First-principles data

Crystal & Symmetry & System & Theory & Average volume per atom [Å³/atom] & observed \\
\hline
ZrSi2-type hafnium digermanide & - & (010) in-plane biaxial strain of -4.5% & vdW-DF3-opt1 & 16.6 & unstrained HfGe2 (Cmcm): volume 18.03 Å³/atom (diffraction) \\
In2AlN3 & P3m1 & - & r2SCAN & 13.8 & - \\
Y3InS6 & R3 & - & MACE-MPA-0 (machine-learned potential) & 24.8 & - \\
CdZn2Te3 & P3m1 & - & HSE06 & 31.1 & - \\
Ti3ReNi2 & P4/mmm & +3% uniaxial strain along [100] & HSE06 & 14.1 & - \\
blue gold (AuIn2) & - & +0.8% strain applied along the [111] axis & PET-OMAD-S (machine-learned potential) & 23.3 & unstrained AuIn2 (Fm-3m): volume 22.91 Å³/atom (diffraction) \\
V3Al & Pm-3n & - & rSCAN & 13.7 & - \\
RbLiCdS2 & P3m1 & - & MS1 & 25.1 & - \\
Pb2TeCl2 & R-3m & - & rVV10 & 32.5 & - \\
rock-salt indium(III) phosphide & - & (110) in-plane biaxial strain of +0.5% & vdW-DF-C09 & 21.0 & unstrained InP (F-43m): volume 25.27 Å³/atom (diffraction) \\
LaScInN3 & Imm2 & - & HSE06 & 15.0 & - \\
beta-elemental tin & I41/amd & (110) in-plane biaxial strain of -1% & PET-OMAD-S (machine-learned potential) & 26.5 & unstrained Sn (I41/amd): volume 27.06 Å³/atom (298 K, diffraction) \\